Simulation summary

In$_4$AsSb$_3$ (space group P$\bar{4}$m2)
functional: PBE+D3(BJ)
remark: without LO-TO splitting
top zone-centre optical mode: 196 cm⁻¹

Ag$_2$PbGeSe$_4$ (space group I$\bar{4}$), ε_[110] = +2%, uniaxial
functional: MACE-MPA-0 (machine-learned potential)
average volume per atom: 29.9 Å³/atom

K$_2$OsCl$_5$Br (space group I4mm), (001) plane strained biaxially by -3%
functional: SevenNet-l3i5 (machine-learned potential)
strain energy: 2.230 meV per atom
mean in-plane stress σ$_∥$ (positive = tensile): -0.464 GPa

K2PbSnO3 (space group C2), -1% biaxial strain in the (001) plane
functional: PBEsol
longest K bond length in the first coordination shell: 3.014 Å
strain perpendicular to the (001) plane: 0.577 %

CdSnPAs (space group R3m), -2.4% uniaxial strain along [0001]
functional: PBE
density of states within about 0.2 eV of the Fermi energy: 0.213 states/eV per atom
⟨v$_F$⟩: 3.531 10⁵ m/s

Sn$_4$Ge$_2$Se$_3$Te$_3$ (space group P2/m), pressure: 4 GPa
functional: PBEsol
calculated energy gap: 0.00 eV

CoNi$_3$ (space group Cmmm), (001) plane strained biaxially by -1%
functional: PBEsol
longest Co bond length in the first coordination shell: 2.456 Å
strain perpendicular to the (001) plane: 0.716 %

CsNO (space group Amm2)
functional: LDA
density of states within about 0.2 eV of the Fermi energy: 1.312 states/eV per atom
⟨v$_F$⟩: 1.860 10⁵ m/s
G$_H$: 11.54 GPa
isotropic Young's modulus in the Voigt–Reuss–Hill (VRH) scheme: 31.15 GPa
isotropic Poisson ratio (VRH): 0.350
longitudinal sound velocity v$_l$ (polycrystalline): 3.249 km/s

WRe$_3$O$_{12}$ (space group Pmm2)
functional: rev-vdW-DF2
density: 7.762 g/cm3
average distance from each atom to its closest neighbor: 1.821 Å
lattice parameter a: 3.773 Å
lattice parameter b: 3.788 Å
unit-cell edge length c: 13.99 Å
mean Re-site bond distance (CN = 5): 1.886 Å

alpha-HgS
functional: PET-MAD-S 1.6+D3(BJ) (machine-learned potential)
average volume per atom: 23.9 Å³/atom
experimental value: volume = 23.55 Å³/atom (diffraction)

TiTaAl$_4$ (space group Imma), (100) plane strained biaxially by +0.8%
functional: PBEsol
longest Ta bond length in the first coordination shell: 3.096 Å
strain perpendicular to the (100) plane: -0.604 %

matlockite PbFCl, pressure: 4 GPa
functional: r²SCAN
average electron effective mass: 0.41 m₀

monoclinic Pt4NaKSe3S3 (space group Cm), +1.6% biaxial strain in the (001) plane, other dimensions held
functional: PBE
remark: doubtful
direction-averaged hole mass m$_h$ (harmonic mean): 1.269 m₀

Zn3PAs (space group P-6m2)
functional: PBEsol
lattice parameter a: 3.984 Å
unit-cell edge length c: 7.092 Å
density: 5.145 g/cm3
average distance from each atom to its closest neighbor: 2.374 Å

NaLiB2F8 (space group Amm2), -1% biaxial strain in the (010) plane
functional: PBEsol
remark: doubtful
direction-averaged hole mass m$_h$ (harmonic mean): 6.088 m₀

bcc Fe (space group Im$\bar{3}$m)
functional: LDA
magnetic moment per atom: 1.99 Bohr magnetons per atom
experimental value: saturation moment per atom = 2.2 μB (bcc)

HfRhGe (space group P$\bar{6}$2m), pressure: 4 GPa
functional: PBEsol
density of states within about 0.2 eV of the Fermi energy: 0.634 states/eV per atom

Zr$_3$HfS$_8$ (space group P$\bar{4}$m2)
functional: PBEsol
formation energy per atom: -1.39 eV atom⁻¹

Al$_2$SeS (space group P$\bar{6}$m2), (0001) plane strained biaxially by -0.75%
functional: r²SCAN+rVV10
average volume per atom: 23.1 Å³/atom

HgZn5S6 (space group Pm), on the lattice of HgZn5Se6
functional: LDA
direction-averaged hole mass m$_h$ (harmonic mean): 0.298 m₀

Sc$_3$TiO$_6$ (space group P$\bar{6}$2m)
functional: WC
magnetic moment per atom: 0.05 Bohr magnetons per atom

MnFeAs (space group P4/nmm), ε_[110] = +3%, uniaxial
functional: LAK
magnetic moment per atom: 0.00 Bohr magnetons per atom

8H-SiC
functional: PET-OMAD-S (machine-learned potential)
average volume per atom: 10.3 Å³/atom
experimental value: volume = 10.34 Å³/atom (8-layer polytype, diffraction)

FeCoNi$_6$ (space group P4/mmm)
functional: PET-OMat-S (machine-learned potential)
B$_0$: 174 GPa

WNb$_2$VO$_8$ (space group Pm), ε_[100] = -3%, uniaxial
functional: PET-OMat-S (machine-learned potential)
remark: doubtful: it relaxed to a cell whose proportions differ from the given one's by over 8%
strain energy: 3.832 meV per atom
applied uniaxial stress (σ > 0 for tension): -3.315 GPa

Co2Ni2PtSi3 (space group Pm)
functional: SevenNet-l3i5 (machine-learned potential)
remark: doubtful: it relaxed to a cell whose proportions differ from the given one's by over 8%
lowest ω$_{opt}$(Γ) (< 0 if imaginary): 71.54 cm⁻¹

In$_4$PSb$_3$ (space group P$\bar{4}$m2), cell parameters taken from In$_4$AsSb$_3$
functional: PBEsol
remark: without LO-TO splitting
top zone-centre optical mode: 262 cm⁻¹

InGaAlN$_3$ (space group P3m1), (0001) plane strained biaxially by -1.5%
functional: PET-MAD-S 1.6+D3(BJ) (machine-learned potential)
average volume per atom: 12.0 Å³/atom

MgZnO2 (space group P-4m2), +1.2% biaxial strain in the (100) plane
functional: LDA
remark: doubtful
lowest ω$_{opt}$(Γ) (< 0 if imaginary): 189.5 cm⁻¹

SnMgSeTe (space group P3m1), on the lattice of PbMgSeTe
functional: PBE
direction-averaged hole mass m$_h$ (harmonic mean): 0.457 m₀

KAgMnS$_2$ (space group I$\bar{4}$m2)
functional: PBE
remark: not the ground state
magnetic moment per atom: 1.00 Bohr magnetons per atom

alpha-quartz GeO$_2$, ε_[1$\bar{1}$00] = +0.75%, uniaxial
functional: rigid-ion Morse (force field)
average volume per atom: 16.8 Å³/atom
experimental value: unstrained GeO2 (P3221): volume = 13.53 Å³/atom (diffraction)